At the r2SCAN+D4 level, RaSrBr4 [R-3m] shows a static dielectric constant ε0 of 7.8.
At the DFT-HSE06 level, HfWSi [Fmmm] shows a computed band gap Eg of 0.00 eV.
According to DFT-PBEsol, orthorhombic W₂Cr₃Si [Amm2] has an electronic DOS in a window of about ±0.2 eV centered on the Fermi energy of 0.693 states/eV per atom, a GH of 107.6 GPa, an E_VRH of 285.0 GPa, a Poisson's ratio (Hill) of 0.325, a polycrystalline longitudinal elastic wave velocity vl of 5.904 km s⁻¹ and a polycrystalline shear wave velocity of 3.007 km s⁻¹.
Experimentally, ScVO4 (I41/a) has a highest zone-centre phonon of 826.1 cm⁻¹ (powder, Raman). According to DFT-r2SCAN, orthorhombic ScVO₄ [Cmcm] (remark: without LO-TO splitting) has a top zone-centre optical mode of 954 cm^-1.
At the AM05 level, tetragonal ZrTi₂MoGe₂ [P4mm] shows a formation energy per atom of -0.54 eV atom⁻¹.
At the DFT-r2SCAN level, FrScO2 [I-42d] (remark: without LO-TO splitting) shows a top zone-centre optical mode of 764 cm^-1.
According to SCAN, ω-Nb [P6/mmm] has an electronic DOS in a window of about ±0.4 eV centered on the Fermi energy of 0.957 states/eV per atom.
At the DFT-r2SCAN level, monoclinic In₃GaAlSb₅ [Cm] shows a ⟨d⟩ from the Sb site to its 4 NNs of 2.770 Å.
According to PET-OMat-S (machine-learned potential), Ti2Zr2BiSb [Cmcm] has a Debye temperature from elastic constants of 218.6 K.
According to PET-OMAD-S (machine-learned potential), tetragonal HfPtPdAu [I4̄m2] (on the lattice of HfPtPdCu) (remark: without LO-TO splitting) has a top zone-centre optical mode of 197 cm^-1.
At the DFT-PBEsol level, HfPd2Ni [I4/mmm] (remark: doubtful: differences from other cells or methods may come from unequal k-meshes, smearings or other settings) shows a GH of 78.97 GPa, an E_VRH of 209.1 GPa, an elastic stiffness c11 of 255.8 GPa, an elastic stiffness c12 of 171.7 GPa, an elastic stiffness c13 of 159.8 GPa and an elastic stiffness c33 of 286.6 GPa.
At the SevenNet-0+D3(BJ) (machine-learned potential) level, cubic LiRbHgTe [F4̄3m] shows a formation energy per atom of -0.52 eV atom⁻¹.
At the DFT-r2SCAN level, rhombohedral TaO [R3̄m] (at 8 GPa) shows an electronic DOS in a window of about ±0.2 eV centered on the Fermi energy of 0.391 states/eV per atom and a ⟨vF⟩ of 8.404 10⁵ m/s.
At the DFT-PBEsol level, orthorhombic CrRh [Pmma] shows a cell volume per atom of 12.4 Å^3/atom.
At the MACE-MPA-0+D3(BJ) (machine-learned potential) level, trigonal InSiTe₃ [P3̄1m] (+2.4% biaxial strain in the (0001) plane, other dimensions held) shows an E_strain of 11.08 meV atom⁻¹ and a half-trace of the in-plane stress tensor (compression negative) of 2.303 GPa.
When unstrained SiC (R3m) is measured, the volume is 10.36 Å³/atom (diffraction). According to EDIP (force field), tetragonal SiC [P4₂/mnm] (-0.8% biaxial strain in the (001) plane) has a cell volume per atom of 11.2 Å^3/atom.
At the DFT-r2SCAN level, PdAl [P213] (+1.5% shear strain between [110] and [001]) shows an electronic DOS in a window of about ±0.2 eV centered on the Fermi energy of 0.255 states/eV per atom, an E_strain of 0.721 meV atom⁻¹ and a shear stress of 1.083 GPa.
At the DFT-PBEsol level, cubic NaGaH₄ [F4̄3m] shows a formation energy per atom of -0.07 eV atom⁻¹.
According to DFT (LDA), tetragonal CsKMgSe₂ [I4̄m2] has a cell volume per atom of 31.9 Å^3/atom.
At the DFT-r2SCAN level, tetragonal Ba₃In₂O₆ [I4/mmm] (-1% biaxial strain in the (110) plane) shows a static dielectric constant ε0 of 21.2.
According to SevenNet-l3i5 (machine-learned potential), tetragonal Ta₂W₂Mo [I4mm] (+1% uniaxial strain along [100]) has an E_strain of 0.804 meV atom⁻¹ and a uniaxial stress σ (positive in tension) of 1.533 GPa.
According to MACE-MPA-0 (machine-learned potential), hexagonal Sc₂Se [P6₃mc] has a lowest zone-center optical phonon frequency (negative if imaginary) of 59.27 cm^-1.
At the DFT-HSE06 level, Sr3P2 [C2/m] shows a mean nearest-neighbour (NN) distance of phosphorus for a coordination number of 4 of 3.031 Å.
According to PET-OMAD-S (machine-learned potential), trigonal Mg₂SeTe [P3m1] (at 4.5 GPa) has a cell volume per atom of 26.9 Å^3/atom.
Measurements on YAsO4 (I41/amd) find a volume of 12.40 Å³/atom (diffraction). According to DFT-r2SCAN, zircon-type YAsO₄ has a cell volume per atom of 13.2 Å^3/atom.
At the MACE-MPA-0 (machine-learned potential) level, monoclinic Na₅LiO₆ [Cm] shows a cell volume per atom of 13.5 Å^3/atom.
At the PBE0 level, Al2CS [P-4m2] shows a cell volume per atom of 15.1 Å^3/atom.
At the DFT-HSE06 level, tetragonal LiAg₄H₅ [I4/m] (remark: doubtful) shows a computed band gap Eg of 0.26 eV.
According to OFR2, hexagonal Ca₂Rh₆GaSnGe₂ [P6̄m2] (remark: doubtful: it includes the strain energy of another functional's geometry) has a formation energy per atom of -0.62 eV atom⁻¹.
According to DFT-PBEsol, monoclinic AgZnGaS₃ [Cm] (remark: without LO-TO splitting) has a top zone-centre optical mode of 380 cm^-1.
Experimentally, FeCo2Ga (Fm-3m) has a volume of 11.80 Å³/atom (diffraction). According to PET-OMat-S (machine-learned potential), full-Heusler FeCo₂Ga has a cell volume per atom of 11.7 Å^3/atom.
According to AM05, tetragonal Ba₅In [P4/mmm] (-2.4% biaxial strain in the (100) plane) has an electronic DOS in a window of about ±0.2 eV centered on the Fermi energy of 1.502 states/eV per atom.